Calculated properties

We ran vdW-DF3-opt1 on ZrS (P4/nmm, #129) (-1% axial strain in the [100] direction) and found that its mean density of states in a window of roughly ±0.2 eV centred on E_F is 0.679 states/eV per atom, its average band velocity magnitude at E_F is 4.819 10⁵ m/s, its elastic strain energy is 0.488 meV/atom and its longitudinal stress in uniaxial tension (+) or compression (−) is -0.843 GPa. We ran SevenNet-0 (machine-learned potential) on Cu4Zn2Ni (R3m, #160) and found that its bulk modulus is 132 GPa. We ran DFT-PBEsol on NbS (P-6m2, #187) (under biaxial strain of +1% in the (10-10) plane) and found that its cell volume per atom is 15.3 A^3/atom. When unstrained NbS (P-6m2) is measured, the volume is 15.55 Å³/atom (diffraction). We ran DFT-HSE06 on AlIn3N2Sb2 (Pmm2, #25) and found that its mean density of states in a window of roughly ±0.2 eV centred on E_F is 0.211 states/eV per atom. When Ag5HfMg4 (P4/mmm, #123) is calculated with DFT-r2SCAN, the mean density of states in a window of roughly ±0.2 eV centred on E_F is 0.455 states/eV per atom. We ran AM05 on InMgRbTe2 (Cmme, #67) and found that its formation energy per atom is -0.58 eV per atom. When CdAuLaAs2 (P3m1, #156) is calculated with vdW-DF2, the elastic constant C33 is 54.81 GPa, the elastic constant C44 is 11.61 GPa and the Poisson's ratio (Hill) is 0.311. We ran DFT-PBEsol on VHf2TiO8 (C222, #21) (under biaxial strain of +1% in the (100) plane) and found that its net magnetization is 0.08 μ_B/atom. When Sn3Cu2AuPd6 (Pmmm, #47) (-2.25% equibiaxial strain in (010), other strain components zero) is calculated with DFT (LDA), the mean density of states in a window of roughly ±0.4 eV centred on E_F is 0.436 states/eV per atom. We ran HSE03 on Al4Ga3Ba2Ge (P-4m2, #115) (under biaxial strain of +3% in the (001) plane) (remark: doubtful) and found that its elastic strain energy is 13.17 meV/atom. We ran LAK on CuAu-ordered GaInSb2 (P-4m2, #115) and found that its cell volume per atom is 34.1 A^3/atom. When Cr6WSi (Pm-3) is calculated with DFT-HSE06, the formation energy per atom is 0.81 eV per atom. When FeCo2Ni (I-4m2) (+1.6% biaxial strain in the (001) plane, other dimensions held) is calculated with DFT (LDA), the orbital moment m_orb of the most strongly magnetic element is 0.057 Bohr magnetons, the elastic strain energy is 7.959 meV/atom and the ⟨σ_∥⟩ (tension positive) is 7.818 GPa. When SrCaPt2O6 (C2/m) is calculated with DFT-HSE06, the formation energy per atom is -1.58 eV per atom. When Al5CrTi6 (P2/m, #10) is calculated with r2SCAN-L, the mean density of states in a window of roughly ±0.4 eV centred on E_F is 0.864 states/eV per atom. We ran DFT-r2SCAN on PbHf3O (Cmcm, #63) (under biaxial strain of -2% in the (010) plane) and found that its a is 3.198 Å, its lattice parameter b is 11.87 Å, its lattice constant c is 9.345 Å, its density ρ is 14.20 g/cm³, its mean NN distance is 2.390 Å and its d_min(Hf–first shell) is 2.210 Å. When Pb2RuCaO6 (R-3, #148) (+1.5% axial strain in the [1-100] direction) is calculated with DFT-r2SCAN, the lattice constant c is 13.50 Å, the density ρ is 7.814 g/cm³, the mean NN distance is 2.072 Å, the d_min(O–first shell) is 1.924 Å, the d_max from O to its first coordination shell is 1.936 Å and the avg. transverse strain ε_T is -0.496 %. We ran DFT-HSE06 on CdPt2Cr (P4/mmm, #123) (remark: doubtful: the run may have ended in a false, metastable or unconverged electronic or spin state) and found that its mean density of states in a window of roughly ±0.4 eV centred on E_F is 0.498 states/eV per atom and its maximum local spin moment is 3.313 Bohr magnetons. When Cu5NiPt4 (C2/m, #12) is calculated with BEEF-vdW, the mean density of states in a window of roughly ±0.2 eV centred on E_F is 0.829 states/eV per atom, the spin polarization around the Fermi energy is -28.68 % and the maximum local spin moment is 0.588 Bohr magnetons. We ran PBEsol+DMFT on MoBr4 (C2/m, #12) (+1.6% axial strain in the [001] direction) and found that its maximum long-time d-shell magnetic moment in the paramagnetic phase is 0.809 Bohr magnetons, its maximum instantaneous local moment of a d shell is 1.882 Bohr magnetons and its mass enhancement m*/m is 1.669. When C6H6Cl6FeO9Ru2 (P-1, #2) is calculated with DD-RSH-CAM, the net magnetization is 0.13 μ_B/atom. We ran EAM (force field) on Al2Cu3Pt2 (R3m, #160) (remark: doubtful: it relaxed to a cell whose proportions differ from the given one's by over 8%) and found that its bulk modulus is 131 GPa. When Cd2SeTe (Pmmn, #59) is calculated with DFT-r2SCAN, the formation energy per atom is -0.50 eV per atom. When BaGe2 (P6/mmm, #191) is calculated with HSEsol, the cell volume per atom is 27.3 A^3/atom. Experimentally, BaGe2 (I41/amd) has a volume of 27.76 Å³/atom (diffraction).